First-principles data

With HSE06, we obtain for Pb3(BO3)2 (P-1) an E_f of -1.73 eV per atom.
Calculations on InAlSeS2 (Cc, #9) with r2SCAN yield an E_f of -0.93 eV per atom.
With r2SCAN+U, we obtain for Ni2V4O9 (P1, #1) an E_f of -2.15 eV per atom.
As measured, Y2O3 (cubic, Ia-3) has a formation enthalpy of -455.4 kcal/mol (298 K). Calculations on Y2O3 (R-3c, #167) with r2SCAN yield an E_f of -3.82 eV per atom.
Calculations on DyCo4B (P6/mmm, #191) with r2SCAN yield an E_f of -0.23 eV per atom.
With r2SCAN, we obtain for ordered In1.5Al0.5O3 (R3, #146) an E_f of -2.15 eV per atom.
Calculations on CaY3Se4 (I4/mmm, #139) with r2SCAN+rVV10 yield an E_f of -2.10 eV per atom.
With optB86b-vdW, we obtain for BaOsSi (P4/nmm, #129) an E_f of -0.37 eV per atom.
With r2SCAN+rVV10, we obtain for Na5CoO2Se (P4/mmm, #123) an E_f of -1.27 eV per atom.
Calculations on antiperovskite Y3TlC (Pm-3m) with r2SCAN yield an E_f of -0.64 eV per atom.
Calculations on Ni2Se3 (P-31c, #163) with r2SCAN yield an E_f of -0.32 eV per atom.
With r2SCAN, we obtain for Ag3Te2 (C2/m, #12) an E_f of -0.08 eV per atom.
With r2SCAN, we obtain for K2CuSb (Cmcm, #63) an E_f of -0.41 eV per atom.
With r2SCAN, we obtain for Ga5As3Te3 (Pmm2, #25) an E_f of -0.41 eV per atom.
Calculations on Sr2CeO4 (Pbam, #55) with r2SCAN yield an E_f of -3.33 eV per atom.
With r2SCAN, we obtain for Pd3Se2 (R32, #155) an E_f of -0.31 eV per atom.
With r2SCAN+rVV10, we obtain for Be2Ge2AsP3 (C2, #5) an E_f of -0.31 eV per atom.
With r2SCAN, we obtain for Ti2NbSn (Cmcm, #63) an E_f of -0.36 eV per atom.
Calculations on SrBi2Te4 (R-3m, #166) with rev-vdW-DF2 yield an E_f of -0.63 eV per atom.
Experimentally, Si3N4 (P31c) has a formation enthalpy of -828.7 kJ/mol (powder, 298.15 K, fluorine combustion calorimetry). With r2SCAN, we obtain for α-Si3N4 an E_f of -1.28 eV per atom.
Calculations on FeVO4·H2O (P-1, #2) with r2SCAN+U yield an E_f of -1.75 eV per atom.
Calculations on SrCaCd2O4 (R-3m, #166) with r2SCAN yield an E_f of -2.17 eV per atom.
With r2SCAN+rVV10, we obtain for TaNi5 (Cmmm, #65) an E_f of -0.20 eV per atom.
Calculations on Cu2MgIn2S5 (C2, #5) with HSE06 yield an E_f of -0.81 eV per atom.